First-principles data

Sn2Hf5Se12 [R-3m]; r2SCAN+rVV10; ρ: 6.84 g/cm^3; decomposition energy (negative if stable): 28 meV atom⁻¹; cohesive energy: 5.12 eV/atom
L21 MnNi2Si; DFT (r2SCAN); E_f: -0.4 eV/atom
WTaTlO6 [Imma]; DFT (r2SCAN); E_f: -2.4 eV/atom
TlSrPbTaO6 [R3]; hybrid DFT (HSE06); computed smallest valence-to-conduction band separation at the same k-point: 1.53 eV
Bi5Mn3Fe3O18 [P1]; r2SCAN+U; E_f: -1.6 eV/atom
Mo2LiO4 [P2_1/c]; DFT (r2SCAN); highest magnetic moment on any atom: 0.81 μB; saturation magnetisation μ_0M_s: 0.00 T; abs(P(E_F)): 0.0 %; energy change from FM to the most stable non-FM ordering: -43 meV per magnetic atom
O2H5I [Cm]; r2SCAN+rVV10; ρ: 2.65 g/cm^3; cohesive energy: 3.20 eV/atom
In2Ni3Li3 [I-42d]; DFT (r2SCAN); ρ: 6.38 g/cm^3; decomposition energy (negative if stable): 82 meV atom⁻¹; cohesive energy: 3.09 eV/atom; density of states at the Fermi energy: 0.47 per eV per atom
Mn3HF5 [I4_1md]; r2SCAN+U; transport spin polarization for the optimal current direction: 0.0 %; maximum altermagnetic spin splitting: 0.00 eV; average altermagnetic spin splitting: 0.000 eV; stabilization energy of the best altermagnetic state over the best non-altermagnetic state: -1.0 meV per magnetic atom
K2CuP [Cmcm]; HSEsol; atomic volume: 26 Å^3/atom
CsCl-type RuSi [Pm-3m], compare: structure; BEEF-vdW; DFT formation energy E_form (BEEF-vdW): -0.622 eV/atom; BEEF-vdW ensemble standard deviation of the formation energy: 0.237 eV/atom; ensemble standard deviation of the energy relative to the lower-energy structure reported in its trial: 62 meV atom⁻¹; ensemble fraction with E < E(lower structure reported in the trial): 52 %; vs observed: RuSi (phase not stated): formation enthalpy = -84.098 kJ/mol
Al2BiLaO6 [Imm2]; hybrid DFT (HSE06); computed band gap: 4.8 eV
LuCo2B6 [Immm], compare: mixture; LDA against the same mixture; E(compound) − E(competing-phase mixture) in DFT-LDA: 50 meV atom⁻¹
VCrCoO7 [P-1]; r2SCAN+U; E_f: -1.7 eV/atom
LiK2BO3 [C2/m]; DFT (r2SCAN); ρ: 2.10 g/cm^3; decomposition energy (negative if stable): 82 meV atom⁻¹; cohesive energy: 4.72 eV/atom; vs observed: LiK2BO3 (C2): density = 2.42 g/cm³ (single crystal, directly measured density)
RaRb2SiS4 [I-42m]; hybrid DFT (HSE06); computed smallest valence-to-conduction band separation at the same k-point: 3.99 eV
Cu4O3 [I4_1/amd]; DFT (r2SCAN); highest magnetic moment on any atom: 0.57 μB; saturation magnetisation μ_0M_s: 0.00 T; energy change from FM to the most stable non-FM ordering: -30 meV per magnetic atom; vs observed: ordered moment = 0.46 μB (for Cu, on Cu²⁺, the only magnetic site, by neutron diffraction, on a natural single crystal)
LuPd2Sn [Fm-3m]; DFT-PBE; modulus of rigidity: 28 GPa; E-modulus: 79 GPa
Cd3MgNaP3 [R3m]; DFT (r2SCAN); atomic volume: 22 Å^3/atom
Cs9GdTe6 [I-4]; DFT-PBE; atomic volume: 59 Å^3/atom
FeNiLa2O6 [R-3], double counting: following, kelvin: 600; PBEsol+DMFT at 600 K, paramagnetic; band gap of the paramagnetic state from DMFT: 0.0 eV; mass enhancement m*/m from DFT+DMFT: 7.0; Sommerfeld parameter γ per f.u. in dynamical mean-field theory (DMFT): 43.8 mJ/(mol K²); maximum single-axis long-lived local moment of the paramagnetic phase from DMFT: 4.0 μB; largest single-axis instantaneous local moment from dynamical mean-field theory: 4.14 μB
BaCu2Cd(CN)6 [P1]; DFT (r2SCAN); magnetic moment per atom: 0.0 μB per atom
antiperovskite Li3HS; DFT-PBE; modulus of rigidity: 45 GPa; E-modulus: 100 GPa
CrRbF4 [P4/mbm]; r2SCAN+rVV10; computed band gap: 2.7 eV